Simulation summary

[r²SCAN] VS₂O₈ (space group R3, rhombohedral), nitrogen-on-oxygen substitution (site 8 of 8), site fraction 1/24: cell length a = 8.235 Å, cell parameter along the c axis = 21.96 Å, mean dopant–nearest-neighbour distance = 1.619 Å, relative change in volume per atom = -0.476 %
[r²SCAN] AuIn₄ (space group Ccce, orthorhombic), (110)-oriented surface, 5.6 Å thin film: nearest-neighbor distance averaged over all atoms = 2.793 Å, distance between the top and bottom atomic planes of the slab = 3.350 Å, minimum distance between any two atoms = 2.736 Å
[PBEsol] hexagonal FeSe (space group P6₃/mmc, hexagonal), bismuth-on-selenium substitution, site fraction 1/16: density of states within about 0.4 eV of the Fermi energy = 1.156 states/eV per atom, spin polarization ratio near the Fermi energy = -47.52 %, total magnetic moment per cell = 40.98 μ_B, maximum site-projected spin moment = 2.671 μ_B
[r2SCAN+rVV10] MnCo2Ni (space group Pmm2), (110) surface, 4.1 Å film: net magnetization = 2.1 μB per atom
[HSE06@PBE] InOBr (space group Pmmn, orthorhombic), isolated sheet, 2-layer slab: calculated energy band gap = 3.3 eV
[PET-OMat-S (machine-learned potential)] ordered Sn₀.₅Ge₀.₅ (space group Pmma, orthorhombic): mean atomic volume = 30 Å³ per atom
[r²SCAN] CsOs₂O₆ (space group I4₁/amd, tetragonal), nitrogen-on-oxygen substitution, site fraction 1/24: substitution energy = 2.2 eV
[PBE] ordered LiAgSnSb₀.₅As₁.₅ (space group Fmm2, orthorhombic): average distance from As to its 6 nearest neighbors = 2.708 Å
[PBE0@PBE] Rb₂LiRhCl₆ (space group P3̄m1, trigonal), (101̄0)-oriented surface, 17.9 Å thin film: conduction band minimum below the vacuum level = 2.7 eV
[LDA] CsKNaScF6 (space group Pmmm): enthalpy of formation = -3.7 eV/atom
[r²SCAN] rutile (TiO₂) (remark: doubtful: it includes the strain energy of another functional's geometry): enthalpy of formation = -3.4 eV/atom [measured: formation enthalpy = -912 kJ/mol (rutile, 298 K)]
[LDA] Ti₂CN (space group R3̄m, rhombohedral), (112̄0)-oriented surface, 6.0 Å thin film (remark: doubtful: it includes the strain energy of another functional's geometry): surface energy per unit area = 3.8 J/m^2
[HSEsol] BiSbTe3 (space group R3m), sheet, 3 layers: calculated energy band gap = 0.7 eV
[PBE] PtPb4 (space group P4/nbm), (100) surface, 13.4 Å film: density of states within about 0.2 eV of the Fermi energy = 0.548 states/eV per atom
[HSE06] In2NP (space group P3m1), (11-20) surface, 5.8 Å film: E_vac − E_VBM = 5.7 eV
[PBE0@PBE] ordered W₀.₅Mo₀.₅Te₂ (space group C2/m, monoclinic), isolated sheet, 2-layer slab: E_vac − E_VBM = 5.2 eV
[r2SCAN+rVV10] Sc₆VTe₂ (space group P6̄2m, hexagonal): density of states within about 0.4 eV of the Fermi energy = 0.666 states/eV per atom
[PBE] Zr₃RuW₂Si₃ (space group Amm2, orthorhombic), (010)-oriented surface, 12.2 Å thin film: nearest-neighbor distance averaged over all atoms = 2.595 Å, distance between the top and bottom atomic planes of the slab = 10.71 Å, minimum distance between any two atoms = 2.451 Å
[LDA] Hf₃ZrTi₂N₆ (space group P1̄, triclinic), niobium-on-titanium substitution, site fraction 1/4: density of states within about 0.4 eV of the Fermi energy = 0.355 states/eV per atom
[PBE+D3(BJ)] MoReS₂Se₂ (space group P1, triclinic), neutral vacant selenium site (site 4 of 4), 24-atom supercell (remark: doubtful: the cells may differ in a second way, such as a distortion that only some of them made, so their differences needn't come from the stated change): density of states within about 0.4 eV of the Fermi energy = 0.325 states/eV per atom
[r2SCAN+D3(BJ)] ordered In₀.₄Ga₀.₆As (space group R3m, rhombohedral), (112̄0)-oriented surface, 4.1 Å thin film (remark: doubtful: it includes the strain energy of another functional's geometry): surface energy per unit area = 0.6 J/m^2
[r²SCAN] pyrite-type PdAs₂, (001)-oriented surface, 6.1 Å thin film (remark: doubtful: the gap is so narrow that the bands may be crossed or inverted): calculated energy band gap = 0.1 eV
[mBJ] β-Si₃N₄ (space group P6₃/m, hexagonal): calculated max. energy gap near E_F = 5.796 eV, calculated HOMO-LUMO gap = 5.796 eV [measured: Si3N4 (amorphous): band gap = 5.0 eV (stoichiometric)]
[LDA] VMoN₂ (space group P6̄m2, hexagonal), (112̄0)-oriented surface, 5.7 Å thin film: density of states within about 0.2 eV of the Fermi energy = 0.606 states/eV per atom
[r2SCAN+D3(BJ)] RbBe₂BO₃F₂ (space group R32, rhombohedral), neutral vacant fluorine site, 36-atom supercell: calculated max. energy gap near E_F = 4.942 eV, calculated HOMO-LUMO gap = 1.173 eV [measured: undoped RbBe2BO3F2 (R32): optical gap = 7.75 eV (UV absorption edge)]
[PBE] AuCuGe₂ (space group P3̄m1, trigonal), (101̄0)-oriented surface, 13.7 Å thin film: nearest-neighbor distance averaged over all atoms = 2.541 Å, distance between the top and bottom atomic planes of the slab = 12.24 Å, minimum distance between any two atoms = 2.447 Å
[PBEsol] B3 AlP, neutral antisite aluminum on the phosphorus sublattice, 32-atom supercell (remark: doubtful): total magnetic moment per cell = 2 μ_B
[HSE06@PBE] ordered Cd₀.₅Zn₀.₅Se (space group R3m, rhombohedral), (112̄0)-oriented surface, 6.2 Å thin film: E_vac − E_VBM = 6.3 eV
[SevenNet-l3i5 (machine-learned potential)] Ca3AsPO8 (space group R3m): enthalpy of formation = -2.5 eV/atom
[PET-OMat-S (machine-learned potential)] Nb₄VSe₈ (space group P6₃/mmc, hexagonal), phosphorus-on-selenium substitution (3-fold site), site fraction 1/16: substitution energy = 1.3 eV
[r2SCAN+SOC] TiNbRu₄Al₂ (space group R3̄m, rhombohedral) (remark: doubtful): density of states within about 0.4 eV of the Fermi energy = 0.452 states/eV per atom
[PBEsol] C14 Be₂Mo, neutral antisite molybdenum on the beryllium sublattice (site 2 of 2), 36-site supercell, μ_Be at the Be-rich limit: E_f = 3.9 eV